Calculated properties

Formula & Space group & Case & Method & Remark & Calculated smallest valence-to-conduction band separation at the same k-point [eV] & expt. \\
\hline
Na$_{2}$Ga$_{2}$GeS$_{6}$ & #43 & - & r2SCANh & - & 3.93 & band gap = 3.29 eV (orthorhombic) \\
rock-salt sodium bromide & - & - & HSE06+D3 & - & 5.61 & band gap = 7.1 eV \\
half-Heusler LaPdBi & - & - & r2SCAN+rVV10, corrected for spin-orbit coupling & - & 0.54 & - \\
K$_{2}$CuIn$_{3}$Se$_{6}$ & #15 & on the r2SCAN+rVV10 structure & r2SCANh & - & 1.78 & - \\
Tl$_{2}$TeBr$_{6}$ & #128 & on the r2SCAN+rVV10 structure & HSE06 with spin-orbit coupling & - & 2.60 & optical gap = 2.06 eV (optical) \\
rhombohedral CsGeCl3 & R3m & on the r2SCAN+rVV10 structure & HSE06 hybrid DFT & - & 2.43 & - \\
Rb$_{3}$Ti$_{3}$O(PO$_{4}$)$_{3}$(P$_{2}$O$_{7}$) & #29 & - & B3LYP & - & 4.57 & band gap = 3.54 eV (orthorhombic, UV-Vis diffuse reflectance) \\
potassium lead chloride & #14 & on the r2SCAN+rVV10 structure & DD-r2SCANH with spin-orbit coupling & it relaxed far from the starting structure & 5.05 & band gap = 4.79 eV (monoclinic) \\
rock-salt tin telluride & - & on the r2SCAN+rVV10 structure & mTASK & - & 0.39 & band gap = 0.3 eV (rock-salt, 0 K, direct) \\
cubic potassium zinc fluoride & - & - & r2SCAN0 & - & 9.57 & - \\
ilmenite cobalt titanate & - & - & B3LYP & - & 3.91 & - \\
HgIn2Te4 & I-42m & on the r2SCAN+rVV10 structure & HSE06 with spin-orbit coupling & - & 0.89 & band gap = 0.9 eV (defect stannite, single crystal, 300 K, direct, E perpendicular to c, electroreflectance) \\
β-sodium ferrite & - & - & rVV10 & - & 1.49 & - \\
Sr2CdGe2OS6 & P-421m & on the r2SCAN structure & LC-ωPBE & - & 8.80 & band gap = 3.62 eV (optical) \\
Ag2GeS3 & Cmc21 & on the r2SCAN structure & HISS & - & 2.30 & smallest direct gap = 2.13 eV (powder, UV-vis diffuse reflectance) \\
lithium hydride & #225 & on the r2SCAN structure & HLE17 & - & 4.71 & - \\
Li4GeS4 & Pnma & on the r2SCAN structure & HSE06 with spin-orbit coupling & - & 3.71 & band gap = 4.13 eV (orthorhombic) \\
Hg$_{3}$AsS$_{4}$Br & #186 & on the r2SCAN structure & LAK & - & 2.22 & - \\
BaFeF4 & Cmc21 & - & r2SCAN+rVV10 & - & 1.40 & - \\
cubic vacancy-ordered double perovskite rubidium hexaiodotellurate & - & - & r2SCAN+D3 & - & 1.81 & - \\
Ba$_{2}$BiFeS$_{5}$ & #62 & - & GGA-PBEsol & - & 0.65 & band gap = 1.28 eV (orthorhombic Pnma, powder, UV-vis-NIR absorption) \\
thallium bismuth telluride & #166 & on the r2SCAN+rVV10 structure & LC-ωPBE & - & 4.11 & - \\
BeTe & F-43m & on the r2SCAN structure & LC-ωPBE & - & 9.06 & smallest direct gap = 4.2 eV \\
cadmium silicon phosphide & #122 & on the r2SCAN structure & r2SCANh & - & 2.07 & smallest direct gap = 2.75 eV (chalcopyrite, 300 K, electroreflectance) \\
ThO2 & Fm-3m & on the r2SCAN structure & an optimally tuned hybrid with spin-orbit coupling & - & 6.77 & band gap = 5.75 eV \\
CaNb2O6 & Pbcn & on the r2SCAN structure & CAM-B3LYP & - & 8.63 & - \\
PbCuAsS3 & Pmn21 & on the r2SCAN structure & HISS & - & 2.02 & band gap = 1.31 eV (orthorhombic) \\
NaAsS$_{2}$ & #14 & on the r2SCAN structure & an optimally tuned hybrid with spin-orbit coupling & - & 2.62 & band gap = 2.23 eV \\
orthorhombic SrPbO3 & Pnma & - & DFT-LDA & - & 0.96 & band gap = 1.76 eV (optical) \\
NaGe$_{3}$P$_{3}$ & #26 & on the r2SCAN structure & mTASK & - & 2.36 & - \\
antifluorite magnesium germanide & #225 & - & r2SCAN meta-GGA & - & 1.67 & smallest direct gap = 1.64 eV \\
monoclinic nickel diphosphide & - & on the r2SCAN structure & an optimally tuned hybrid & - & 0.81 & band gap = 0.5 eV (monoclinic, polycrystal, thermal gap extrapolated to 0 K, resistivity vs temperature) \\